Computed values

iron monoboride (FeB) (Cmcm) | PBEsol | mean density of states in a window of roughly ±0.2 eV centred on E_F 0.793 states/eV per atom | ⟨v_F⟩ 2.591 10⁵ m/s | degree of spin polarisation around E_F -49.96 % | largest single-site spin moment (m_max) 1.258 μ_B | Drude plasma energy ħω_p averaged over directions 4.740 eV | ρ_0λ averaged over transport directions 6.808 10⁻¹⁶ Ω m²; vs lab value: FeB (Pnma): ordered moment = 1.1 μB (for Fe, 4 K, magnetisation)
ZrWC2 (P-6m2), +2% biaxial strain in the (0001) plane | PBEsol | a 3.095 Å | c 5.742 Å | ρ 10.43 g/cc | mean nearest-neighbour distance 2.252 Å | minimum first-shell distance around Zr 2.381 Å | longest Zr–neighbour distance in the first coordination sphere 2.381 Å
MoReTe4 (P-6m2) | PBE (remark: doubtful: it includes the strain energy of another functional's geometry) | ΔH_f 0.0 eV per atom
TiSiC2 (P3m1), -2% biaxial strain in the (0001) plane | r2SCAN | calculated VBM–CBM gap 1.1 eV
Ti2ZrN3 (I4/mmm), +1% isotropic strain within the (001) plane | PBE | volume 11 Å³/atom
MoPAs (Cmc2_1), +3.6% uniaxial deformation along [100] | r2SCAN | a 3.318 Å | lattice parameter b 11.45 Å | c 5.100 Å | ρ 6.922 g/cc | mean nearest-neighbour distance 2.359 Å | minimum first-shell distance around P 2.287 Å
ZnCuAs (F-43m), +1% isotropic strain within the (001) plane | PET-MAD-S 1.6 (machine-learned potential) | strain-induced change in total energy 0.522 meV/atom | average of the two in-plane principal stresses (tension taken as positive) 0.519 GPa
tungsten disulphide (WS2) (P6_3/mmc), +1.2% isotropic strain within the (0001) plane | LDA | strain-induced change in total energy 4.660 meV/atom | average of the two in-plane principal stresses (tension taken as positive) 3.594 GPa
Al5YN6 (R32), keeping the ScAl5N6 lattice | PBE | lowest optical phonon frequency at Γ (imaginary shown as negative) 122.2 cm-1 | average high-frequency dielectric constant 5.263 | zero-frequency electronic refractive index (directional average) 2.294 | signed birefringence (n_ε − n_ω) 0.125
tungsten trisulphide (WS3) (P6/mmm) | GFN1-xTB (tight binding) | volume 28 Å³/atom
BNbC2 (R3m), keeping the BVC2 lattice | PBE | mean density of states in a window of roughly ±0.2 eV centred on E_F 0.101 states/eV per atom
thallium hexafluoroarsenate (TlAsF6) (R-3) | PBE | electron effective mass 0.91 m0
Al3Cu (R-3m) | PBE | a 2.832 Å | c 26.16 Å | ρ 3.961 g/cc | mean nearest-neighbour distance 2.664 Å | minimum first-shell distance around Cu 2.608 Å | longest Cu–neighbour distance in the first coordination sphere 2.832 Å
Sn2In2Ag (I4mm), -0.75% isotropic strain within the (001) plane | PBEsol | mean density of states in a window of roughly ±0.2 eV centred on E_F 0.455 states/eV per atom
w-boron arsenide | r2SCAN | electron effective mass 0.31 m0
SnIn2Se4, sheet | HSE06 | calculated VBM–CBM gap 0.0 eV
calcium fluoride (CaF2) (Pmc2_1) | PBE | ρ 2.944 g/cc | mean nearest-neighbour distance 2.285 Å | a 3.538 Å | lattice parameter b 4.164 Å | c 5.979 Å | shortest interatomic distance involving Ca 2.219 Å; vs lab value: CaF2 (fluorite, Fm-3m): density = 3.179 g/cm³ (at STP)
ZrGeSi2O8 (C2) | HSE06@PBE | calculated direct gap E_g,dir 6.342 eV
SnPbAg2S4 (C2/m) | r2SCAN (remark: doubtful: it includes the strain energy of another functional's geometry) | ΔH_f -0.4 eV per atom
Au (Fm-3m), at 2 GPa | PBE | mean density of states in a window of roughly ±0.2 eV centred on E_F 0.271 states/eV per atom | ⟨v_F⟩ 13.96 10⁵ m/s
RuMo3Si8 (Cmmm), +1% uniaxial strain along [010] | PBEsol | volume 15 Å³/atom
calcium tungsten oxide (CaWO4) (I4_1/a), -3% isotropic strain within the (001) plane | PBE | volume 13 Å³/atom; vs lab value: unstrained CaWO4 (I41/a): volume = 13.03 Å³/atom (diffraction)
Pb5C3Ge2 (R3m), under 2.5 GPa | LAK | mean density of states in a window of roughly ±0.2 eV centred on E_F 0.270 states/eV per atom
CuY (Pm-3m) | PBEsol | ρ 6.302 g/cc | mean nearest-neighbour distance 2.966 Å | a 3.425 Å | mean bond length between the Cu site and its 8 nearest neighbours 2.966 Å; vs lab value: a = 3.477 Å (CsCl type)
ordered MgCuS1.5Se0.5 (P3m1) | PBEsol | volume 20 Å³/atom
CoNiGeSi (Pm) | LDA (VWN) | mean density of states in a window of roughly ±0.2 eV centred on E_F 0.366 states/eV per atom
Cu2InAlO4 (P-6m2), at 6 GPa | PBEsol (remark: doubtful: the differences between the cells may be largely numerical noise or rounding) | electron effective mass 0.66 m0
TiNiLa2O6 (P4/mmm), under 6 GPa | PBE | magnetization M 0.1 Bohr magnetons per atom
TaLi2PO6 (R-3) | LDA | calculated direct gap E_g,dir 3.798 eV
3R-molybdenum ditelluride (R3m) | PBE0+SOC | calculated direct gap E_g,dir 1.845 eV; vs lab value: MoTe2 (P63/mmc): smallest direct gap = 1.03 eV (room-temperature photoluminescence)
Hf4Ir7Co (C2/m) | PBEsol | ΔH_f -0.6 eV per atom
MoNbTi2C4 (P2/m) | PBE | mean density of states in a window of roughly ±0.2 eV centred on E_F 0.379 states/eV per atom